{"formula": "CdGa2O4", "sg": "P-42m", "experiment": "CdGa2O4 (Fd-3m): band gap 3.5 eV (powder, diffuse reflectance)", "xc": "B3LYP", "computed band gap [eV]": 3.27}
{"formula": "La6Te4SO", "sg": "C2/m, monoclinic", "xc": "DFT-r2SCAN", "ρ [g/cm3]": 6.538, "mean distance to the closest neighbouring atom [Å]": 2.982, "unit-cell edge length a [Å]": 23.49, "cell parameter along the b axis [Å]": 4.267, "lattice parameter c [Å]": 7.424, "cell angle beta (conventional cell) [°]": 108.2}
{"formula": "Na3Ta2NbO9", "sg": "Cmmm", "xc": "SevenNet-l3i5 (machine-learned potential)", "heat of formation [eV atom⁻¹]": -2.55}
{"formula": "GaAl4P4Bi", "sg": "R3m", "xc": "PET-OMat-S (machine-learned potential)", "C44 [GPa]": 32.09, "Poisson's ratio (Voigt–Reuss–Hill average)": 0.276, "longitudinal acoustic velocity (polycrystalline average) [km/s]": 5.545, "vt (polycrystal) [km/s]": 3.085, "θD from the mean sound velocity [K]": 360.4}
{"formula": "CuAuTiHf", "sg": "P4mm, tetragonal", "xc": "DFT-r2SCAN", "unit-cell edge length a [Å]": 3.295, "lattice parameter c [Å]": 6.158, "ρ [g/cm3]": 12.09, "mean distance to the closest neighbouring atom [Å]": 2.744, "average distance d_avg from Ti to the 14 nearest atoms [Å]": 3.006}
{"formula": "HfZnCu2S4", "sg": "I-42m, tetragonal", "case": "(001) in-plane biaxial strain of +1.6%", "xc": "DFT-r2SCAN", "εs": 10.2}
{"formula": "WBa2O5", "sg": "Pnma, orthorhombic", "xc": "DFT-PBEsol", "lowest zone-center optical phonon frequency (negative if imaginary) [cm-1]": 42.17, "average electronic part of the relative permittivity": 4.646, "direction-averaged n(0)": 2.155}
{"formula": "GaTi2Hf", "sg": "Pmmm, orthorhombic", "xc": "PBEsol+DMFT", "computed band gap [eV]": 0.00}
{"formula": "PtCu2Ti", "sg": "P4mm, tetragonal", "xc": "MACE-MPA-0 (machine-learned potential)", "lowest zone-center optical phonon frequency (negative if imaginary) [cm-1]": 92.76}
{"formula": "Sc4As3S", "sg": "Cmmm, orthorhombic", "xc": "PET-MAD-S 1.6 (machine-learned potential)", "lowest zone-center optical phonon frequency (negative if imaginary) [cm-1]": 102.0}
{"formula": "RhYLiSb", "sg": "F-43m, cubic", "case": "lattice parameters set to LiScRhSb values", "xc": "DFT-PBEsol", "computed direct band gap [eV]": 1.471}
{"formula": "ZrBaO3", "sg": "I4/mcm, tetragonal", "experiment": "ZrBaO3 (cubic perovskite, Pm-3m): highest zone-centre phonon 516 cm⁻¹ (single crystal, infrared reflectivity with Kramers-Kronig analysis)", "xc": "DFT-r2SCAN", "remark": "without LO-TO splitting", "highest phonon wavenumber at q = 0 (without LO–TO splitting) [cm-1]": 798}
{"formula": "Fe3CoMn2", "sg": "P4/mmm", "xc": "DFT-PBEsol", "remark": "doubtful", "net spin moment [μB/atom]": 0.46}
{"formula": "ZrCuGe2", "sg": "P4/nmm", "xc": "OFR2", "density of states within about 0.2 eV of the Fermi energy [states/eV per atom]": 0.413}
{"formula": "Zn3MgS2Se2", "sg": "Amm2, orthorhombic", "xc": "DD-PBE0", "computed direct band gap [eV]": 3.078}
{"formula": "MgHg2O3", "sg": "P3m1", "xc": "vdW-DF", "remark": "without LO-TO splitting", "highest phonon wavenumber at q = 0 (without LO–TO splitting) [cm-1]": 545}
{"formula": "NiRhScY", "sg": "F-43m, cubic", "xc": "SCAN", "remark": "doubtful: it includes the strain energy of another functional's geometry", "heat of formation [eV atom⁻¹]": -0.73}
{"formula": "NbTiMo2", "sg": "F-43m", "xc": "PET-OMAD-S (machine-learned potential)", "remark": "without LO-TO splitting", "highest phonon wavenumber at q = 0 (without LO–TO splitting) [cm-1]": 278}
{"formula": "La6N4SeS", "sg": "C2/m, monoclinic", "xc": "MACE-MPA-0 (machine-learned potential)", "bulk modulus [GPa]": 94}
{"formula": "NbBiO4", "sg": "Cmc2_1, orthorhombic", "case": "+2% biaxial (001) strain at constant perpendicular cell length", "xc": "DFT-PBEsol", "ΔE vs. the undeformed cell [meV per atom]": 8.800, "mean in-plane stress σ∥ (positive = tensile) [GPa]": 4.969}
{"formula": "InGaZnO4", "sg": "R3m", "case": "-3% uniaxial strain along [11-20]", "xc": "optB88-vdW", "ΔE vs. the undeformed cell [meV per atom]": 5.362, "σ_uniaxial (tensile > 0) [GPa]": -4.732}
{"formula": "PbZn3Te4", "sg": "P-43m", "xc": "MACE-MPA-0 (machine-learned potential)", "C11 [GPa]": 35.11, "C12 [GPa]": 25.90, "C44 [GPa]": -31.95}
{"formula": "InNa2KCl6", "sg": "R-3, rhombohedral", "xc": "DFT-PBEsol", "heat of formation [eV atom⁻¹]": -1.61}
{"formula": "Ag3SbTe4", "sg": "C2/m, monoclinic", "xc": "DFT-r2SCAN", "average distance d_avg from Ag to the 6 nearest atoms [Å]": 2.990}
{"formula": "LiNa3Cs2AsP", "sg": "Pm, monoclinic", "xc": "CAM-B3LYP", "highest phonon frequency at q = 0 for the cell used in the calculation [cm-1]": 311.5, "mixing enthalpy with respect to Pm Cs2Na3LiAs2 and Pm Cs2Na3LiP2 [meV per atom]": 2.740}
{"formula": "Ba3FeBi2O9", "sg": "P-3m1", "case": "at 6 GPa", "xc": "AM05+U", "net spin moment [μB/atom]": 0.30}
{"formula": "Pt4S3Se5", "sg": "P3m1, trigonal", "case": "(0001) in-plane biaxial strain of +1%", "xc": "r²SCAN+D3(BJ)", "volume per atom [Å^3/atom]": 20.0}
{"formula": "BaLaFeO4", "sg": "I4mm", "xc": "MGGAC", "net spin moment [μB/atom]": 0.69}
{"formula": "AgY2Cd", "sg": "Fm-3m, cubic", "xc": "N12", "density of states within about 0.2 eV of the Fermi energy [states/eV per atom]": 0.889, "average Fermi velocity [10⁵ m/s]": 3.580, "Hill shear modulus [GPa]": 27.19, "Hill Young's modulus EH [GPa]": 71.68, "C11 [GPa]": 86.95, "C12 [GPa]": 55.00}
{"formula": "SnPbSSe", "sg": "P2/m, monoclinic", "case": "under uniaxial strain of -1.5% in the [100] direction", "xc": "PET-OMat-S (machine-learned potential)", "remark": "without LO-TO splitting", "highest phonon wavenumber at q = 0 (without LO–TO splitting) [cm-1]": 196}
{"formula": "FeV2NbTi2", "sg": "C2/m, monoclinic", "case": "(100) in-plane biaxial strain of -3%", "xc": "r²SCAN+rVV10", "volume per atom [Å^3/atom]": 14.4}
{"formula": "GaCr", "sg": "Cmcm, orthorhombic", "xc": "mBEEF", "density of states within about 0.2 eV of the Fermi energy [states/eV per atom]": 0.826, "average Fermi velocity [10⁵ m/s]": 2.427, "spin polarization near EF [%]": 43.83, "largest single-site spin moment (m_max) [Bohr magnetons]": 1.116}